Computed values

PBEsol gives Mg6SeSTe4 (space group C2/m) a transverse speed of sound in a polycrystal of 2.829 km/s and an elastic Debye temperature of 326.2 K. HSE06@PBE gives boron nitride (space group P-6m2) a calculated smallest direct gap of 5.805 eV. Experiment gives BN (hexagonal (layered), P63/mmc) a smallest direct gap of 6.42 eV (film, 300 K, photocurrent excitation spectroscopy). LDA gives a neutral O vacancy (next to 1 Sc, 1 Ta and 1 Y) in YScTa2O8 (space group P2) (24-atom cell, from the pure elements) (remark: doubtful: it includes the strain energy of another functional's geometry) a formation energy of 7.44 eV. PBEsol gives a dhcp copper(0001) slab (14.5 Å film) a work function of 4.94 eV. Measurements on Cu (Fm-3m) find a work function of 4.8 eV (surface before alkali metal deposition).